At the HSE06 level, rhombohedral KYS2 (space group R-3m, no. 166) ((11-20) biaxial strain, ε∥ = +2%, ε⊥ = 0) shows a calculated minimum direct band gap of 4.101 eV, a strain energy Es of 6.736 meV atom⁻¹ and an average in-plane stress (tensile positive) of 1.989 GPa.

At the HSE06 level, cubic HfRuIrAl (space group F-43m, no. 216) (+2% strain along [111], no Poisson relaxation) shows a calculated minimum direct band gap of 0.553 eV, a strain energy Es of 7.375 meV atom⁻¹ and a uniaxial normal stress (compression negative) of 7.927 GPa.

At the LDA level, triclinic CaAl2SeTe3 (space group P1, no. 1) (remark: doubtful: the cells may differ in a second way, such as a distortion that only some of them made, so their differences needn't come from the stated change) shows a calculated minimum direct band gap of 2.343 eV.

At the PBEsol level, NaLiBe2Bi2 (space group P-3m1) shows a calculated minimum direct band gap of 0.530 eV.

At the GW (G0W0 from r2SCAN) level, Au2SnS3 (space group Cc) shows a calculated minimum direct band gap of 1.244 eV.

At the HSE06 level, tetragonal AgCuIn2S4 (space group I-4, no. 82) (under 4 GPa) shows a calculated minimum direct band gap of 1.428 eV.

According to HSE06, CdHgZn2Se4 (space group Cm) (-2% uniaxial strain along [100]) has a calculated minimum direct band gap of 1.277 eV, a strain energy Es of 1.917 meV atom⁻¹ and a uniaxial normal stress (compression negative) of -1.161 GPa.

According to B3PW91, hexagonal BaPdO3 (space group P63mc, no. 186) has a calculated minimum direct band gap of 3.773 eV.

At the HSE12s level, monoclinic GaAl3PAs3 (space group Cm, no. 8) shows a calculated minimum direct band gap of 2.465 eV.

According to r2SCAN, monoclinic Mg2BeS3 (space group Cc, no. 9) ([010]–[001] shear strain: +1.5%) has a calculated minimum direct band gap of 4.069 eV.

At the PBEsol level, orthorhombic Ge2SiN4 (space group Imma, no. 74) shows a calculated minimum direct band gap of 2.326 eV.

As measured, In0.5Ga0.5N (alloy, wurtzite, P63mc) has a band gap of 1.75 eV (film, 295 K, optical absorption). At the HSE06 level, tetragonal ordered In0.5Ga0.5N (space group P-4m2, no. 115) (under 20 GPa) shows a calculated minimum direct band gap of 1.855 eV.

According to HSE06, orthorhombic YLuO3 (space group Pnma, no. 62) has a calculated minimum direct band gap of 6.110 eV.

At the DD-RSH-CAM level, orthorhombic CaMgO2 (space group Pmmn, no. 59) ((001) biaxial strain, ε = +1.6%) shows a calculated minimum direct band gap of 7.342 eV.

At the HSE06 level, tetragonal AgIn3As2Te2 (space group P-4m2, no. 115) shows a calculated minimum direct band gap of 0.389 eV.

At the HSE06 level, HfZr2GeO8 (space group P2/m) shows a calculated minimum direct band gap of 4.051 eV.

At the revTPSS level, tetragonal NaLiTeO4 (space group I-4, no. 82) (under uniaxial strain of +0.8% in the [110] direction) shows a calculated minimum direct band gap of 3.498 eV.

At the RS-DDH level, rhombohedral ordered Mg0.75Zn0.25Se (space group R-3m, no. 166) (under 2.5 GPa) shows a calculated minimum direct band gap of 2.300 eV.

According to HSE06, 2H delafossite CuAlO2 ((11-20) biaxial strain, ε = +2%) has a calculated minimum direct band gap of 3.929 eV.

In experiments on ZnMoO4 (wolframite, P2/c) at ambient pressure, the band gap is 3.22 eV. At the GLLB-SC level, tetragonal ZnMoO4 (space group I41/a, no. 88) (under 12 GPa) shows a calculated minimum direct band gap of 3.106 eV.

According to evGW0@r2SCAN, Zn2Si2PAs3 (space group C2) (+1% biaxial strain in the (001) plane) has a calculated minimum direct band gap of 1.797 eV.

At the HSE06 level, rhombohedral MgInAlO4 (space group R3m, no. 160) (+2% strain along [0001], no Poisson relaxation) shows a calculated minimum direct band gap of 4.380 eV.

At the PBEsol0 level, Sc2S2Te (space group Immm) (+1.5% biaxial strain in the (100) plane) shows a calculated minimum direct band gap of 2.788 eV.

According to DD-r2SCANH, MgV2O6 (space group C2/m) (remark: doubtful: the cells may differ in a second way, such as a distortion that only some of them made, so their differences needn't come from the stated change) has a calculated minimum direct band gap of 5.193 eV.